Calculated properties

ZrSnS₄, 2D sheet
functional: GGA-PBE
lattice constant a: 3.675 Å
lattice constant b: 6.467 Å
height between the outermost atoms: 2.929 Å

TaWSe2Te2 (space group P3m1)
functional: SCAN
density of states within about 0.4 eV of the Fermi level: 0.393 states/eV per atom

HfSTe (space group P-1)
functional: DFT-LDA
density of states within about 0.4 eV of the Fermi level: 0.123 states/eV per atom

ZrGa₂ (space group Cmmm)
functional: PET-OMat-S (machine-learned potential)
volume: 18.1 Å³ per atom
observed: volume 17.69 Å³/atom (diffraction)

GeSc2Te4 (space group I-4m2)
functional: HSE
calculated smallest direct gap: 0.732 eV

NbP (space group I4₁md), (110)-oriented surface, 4.7 Å film
functional: vdW-DF-C09
remark: doubtful: it includes the strain energy of another functional's geometry
surface energy: 2.47 J/m²

BaSrF₂I₂ (space group P2₁/m), (010)-oriented surface, 4.6 Å film
functional: HSE06@PBE
calculated band gap: 5.38 eV

TiNbO₄ (space group P2₁/c), (001)-oriented surface, 7.6 Å film
functional: GGA-PBE
surface energy: 1.10 J/m²

HfPt₃S₃Se₅ (space group Pm), 2D sheet, 2 layers
functional: HSE
remark: doubtful
electron affinity: 4.65 eV

B1 LaSe, (110)-oriented surface, 8.5 Å film
functional: r²SCAN+D3(BJ)
surface energy: 1.15 J/m²

Ga₂Al₃As₅ (space group Cm)
functional: SCAN
remark: doubtful: it includes the strain energy of another functional's geometry
formation energy: -0.51 eV per atom

CoTiO₃ (space group R-3)
functional: r²SCAN
largest spin moment on one atom: 2.598 μB
observed: ordered moment 3.08 μB (ilmenite, for Co, 1.5 K, neutron powder diffraction)

gamma-TiCu (space group P4/nmm), (100) surface, 6.3 Å film
functional: PET-MAD-S 1.6 (machine-learned potential)
surface energy: 2.35 J/m²

1T-HfSe2 (space group P-3m1), sheet, 4 layers
functional: rev-vdW-DF2
ionization energy: 5.67 eV

Sc (space group Fm-3m)
functional: r²SCAN
bulk modulus: 51 GPa
observed: Sc (α, close-packed hexagonal, P63/mmc): bulk modulus 56.6 GPa (300 K)

In₄AsP₃ (space group Cm)
functional: PET-OMat-S (machine-learned potential)
shear modulus (Hill average): 29.40 GPa
Young's modulus (Hill average): 74.77 GPa
highest zone-centre vibration of the computed cell: 302.7 cm⁻¹
energy of mixing from InP and InAs in the P63mc structure: 5.675 meV/atom

K₂Li₂HfTiN₄ (space group I-42m)
functional: GGA-PBEsol
formation energy: -0.95 eV per atom

Ga2AlAsSb2 (space group Imm2), (010) surface, 8.6 Å film
functional: GGA-PBE
electron affinity: 3.92 eV

rock-salt PbSe (space group Fm-3m), (001) surface, 18.6 Å film
functional: HSE06@PBE
ionization energy: 4.78 eV

HfZrTiSe6 (space group P3m1), Nb substituting for Zr, 1 in 4
functional: rev-vdW-DF2
density of states within about 0.4 eV of the Fermi level: 0.256 states/eV per atom

Zn₃S₂Se (space group R3)
functional: PBEsol+D3
calculated widest gap near the Fermi level: 2.025 eV
calculated gap between filled and empty levels: 2.025 eV

BaNCSCl (space group P2₁/m), (010)-oriented surface, 4.6 Å film
functional: LAK
ionization energy: 6.77 eV

Cu₂GaAlO₄ (space group Pnnm)
functional: revPBE
electron effective mass: 0.52 electron masses

tetragonal scheelite BiVO₄ (space group I4₁/a), Bi_V⁰ center, 24-atom cell, from the pure elements
functional: DFT-LDA
remark: doubtful: it includes the strain energy of another functional's geometry
formation energy: 7.32 eV

β-Ge₃N₄ (space group P6₃/m), (0001)-oriented surface, 4.7 Å film
functional: HSE06@PBE
calculated band gap: 1.34 eV

C15 CaNi₂
functional: GGA-PBEsol
lattice constant a: 7.071 Å
observed: a = 7.251 Å (cubic Laves phase, powder, X-ray diffraction)

Si4GeC3 (space group P-43m), As substituting for Ge, 1 in 4
functional: GGA-PBE
density of states within about 0.4 eV of the Fermi level: 0.051 states/eV per atom

Ge₅SiN₈ (space group I-4), Bi_Ge center (site 2 of 2), 10% Bi
functional: GGA-PBE
remark: doubtful: the moment doesn't fit the electron count, so bands are partly filled on this k-mesh
calculated widest gap near the Fermi level: 0.329 eV
calculated gap between filled and empty levels: 0.000 eV

InGa₃Sb₄ (space group P-43m)
functional: DFT-LDA
calculated band gap: 0.00 eV
observed: Ga0.75In0.25Sb (alloy, F-43m): band gap 0.5 eV (polycrystal, 300 K, electrical and optical)

Na₄AuCuP₂ (space group C2/m), Au_P⁰ center, 32-atom cell
functional: GGA-PBE
mean outward shift of the defect site's first shell of neighbours: 0.122 Å
largest shift of a host atom: 0.248 Å

HfZrGe₂O₈ (space group I-4m2)
functional: DFT-LDA
density: 6.579 g/cm³
mean distance to the nearest neighbour: 1.808 Å
lattice constant a: 6.634 Å
lattice constant c: 6.228 Å
mean distance from Ge to its 4 nearest neighbours: 1.751 Å

SrPbF₄ (space group R-3m)
functional: HSE06@PBE
calculated band gap: 5.96 eV